Within PBEsol, the (101) face of collapsed tetragonal Ca122 [I4/mmm] (slab thickness = 7.3 Å) (remark: doubtful) is found to have a mean distance to the nearest neighbour of 2.395 Å, a distance between the film's outermost nuclei of 6.458 Å and a shortest distance between two atoms of 2.225 Å.
Within r²SCAN, the (010) face of MoHfO5 [Cm] (slab thickness = 5.7 Å) is found to have a mean distance to the nearest neighbour of 1.825 Å, a distance between the film's outermost nuclei of 6.127 Å and a shortest distance between two atoms of 1.680 Å.
O substituting for N (site 2 of 4) in TaMoN2 [P3m1] (1 in 16) was studied in r2SCAN+rVV10 (remark: doubtful: it includes the strain energy of another functional's geometry), where its substitution energy equals -0.71 eV.
A sheet of WSSe [P-3m1] (4-layer stack) was studied in PBE+D3(BJ), where its mean distance to the nearest neighbour equals 2.453 Å, its height between the outermost atoms equals 21.93 Å and its mean spacing of the layers equals 6.204 Å.
The Si_N defect in cubic hafnium(IV) nitride (sublattice concentration 1/16) was studied in PBE (remark: doubtful), where its net spin moment of the cell equals 0.471 μB and its largest spin moment on one atom equals 0.060 μB.
The Li_i^{0} defect in InScN2 [R-3m] (biaxially strained by +1.6% in the (0001) plane ({111} in cubic notation), cell of 28 atoms, elemental reference states) was studied in PBE (remark: doubtful: it includes the strain energy of another functional's geometry), where its formation energy equals 3.13 eV.
full-Heusler AlNi2Mn was studied in PET-OMat-S (machine-learned potential), where its volume equals 12.0 Å³ per atom.
Within MACE-MPA-0+D3(BJ) (machine-learned potential), the (010) face of NbTaP2 [Pc] (slab thickness = 14.1 Å) is found to have a surface energy of 2.83 J/m².
The (101) surface of Mn2B [I4/mcm] (8.0 Å film) was studied in PBE (remark: doubtful), where its density of states within about 0.2 eV of the Fermi level equals 1.280 states/eV per atom.
The (11-20) face of TaSi3C4 [P3m1] (slab thickness = 7.8 Å) was studied in PBE, where its work function equals 4.22 eV.
Experiment gives the (110) surface of InSb (F-43m) an ionisation energy of 4.84 eV (single crystal, (110) face, 1x1 surface). Within PBE+D3, the (110) face of indium antimonide-I (slab thickness = 7.0 Å) is found to have an ionization potential of 4.43 eV.
The (11-20) face of AlCo2 [P-3m1] (slab thickness = 4.0 Å) was studied in PBEsol, where its calculated band gap equals 0.00 eV.
Within PBEsol, the (10-10) surface of AlCu [R-3m] (4.0 Å film) is found to have a surface energy of 1.31 J/m².
Experiment gives bulk BN (hexagonal, P63/mmc) a band gap of 6.4 eV (approximate). Within PBEsol, the (10-10) face of wurtzite boron nitride (slab thickness = 13.2 Å) is found to have a calculated band gap of 3.75 eV.
Within r²SCAN, the Mg_In^{0} defect (next to 6 In and 6 Zr) in InZrMgC [P-6m2] (32-atom supercell, referenced to the pure elements) is found to have a formation energy of 1.09 eV.
TiCrCuS4 [Imma] was studied in r²SCAN, where its formation energy equals -1.16 eV per atom.
Within r²SCAN, the Na_Hf defect in ZrHfCN [P3m1] (sublattice concentration 1/9) is found to have a density of states within about 0.4 eV of the Fermi level of 0.272 states/eV per atom.
Within r²SCAN, CuAu-ordered Ga2PAs [P-4m2] is found to have a lattice constant a of 3.930 Å and a lattice constant c of 5.557 Å.
MoNbSe4 [Pmmn] was studied in PBE+D3(BJ), where its volume equals 20.3 Å³ per atom.
Within WC, the (110) face of CsCl-type ZnTm (slab thickness = 4.9 Å) (remark: doubtful: it includes the strain energy of another functional's geometry) is found to have a surface energy of 1.13 J/m².
Within LDA, the (10-10) face of VZr2N3 [P-3m1] (slab thickness = 5.4 Å) (remark: doubtful) is found to have an electron affinity of 3.53 eV.
ReTe2 (rhenium ditelluride) [Pa-3] was studied in PBEsol (remark: doubtful), where its density of states within about 0.4 eV of the Fermi level equals 0.994 states/eV per atom.
AuLiGa [F-43m] was studied in PBEsol, where its lattice constant a equals 6.009 Å, its density equals 8.375 g/cm³, its mean distance to the nearest neighbour equals 2.602 Å and its shortest distance between two atoms equals 2.602 Å.
CuAlCr4S8 [I-4m2] was studied in LDA (remark: doubtful: the moment doesn't fit the electron count, so bands are partly filled on this k-mesh), where its calculated gap between filled and empty levels equals 0.000 eV.
Experimentally, PbS (Fm-3m) has an electron affinity of 4.6 eV (300 K). The (110) face of galena (lead(II) sulfide) [Fm-3m] (slab thickness = 12.5 Å) was studied in PBE, where its electron affinity equals 3.43 eV.
As measured, bulk ZrTiO4 (alloy, Pbcn) has a band gap of 3.65 eV (diffuse reflectance at room temperature). Within r²SCAN, the (110) face of ZrTiO4 (zirconium titanate) [C2/m] (slab thickness = 7.4 Å) is found to have a calculated smallest direct gap of 3.811 eV.
The Rh_Cu^{0} defect (next to 8 Al, 5 Cu and 1 Rh) in Al6Cu5Rh [Pmmm] (24-atom supercell, referenced to the pure elements) was studied in PBEsol, where its formation energy equals -1.94 eV.
Zr substituting for Sc in ScTaB4 [Pmmm] (1 in 4) was studied in PBE, where its substitution energy equals 0.12 eV.
A sheet of GeCr2SiTe6 [R3] (3 layers) was studied in PBE+D3(BJ), where its net magnetic moment equals 0.60 μB per atom.
Within r2SCAN+rVV10, Al3BAs4 [P-43m] (remark: doubtful: it includes the strain energy of another functional's geometry) is found to have an energy of mixing from BAs and AlAs in the F-43m structure of 144.3 meV/atom.
W6C5 [C2/m] was studied in r²SCAN, where its formation energy equals 0.10 eV per atom.
The (111) surface of L12 ZrIr3 [Pm-3m] (9.2 Å film) was studied in PBEsol, where its density of states within about 0.2 eV of the Fermi level equals 1.138 states/eV per atom.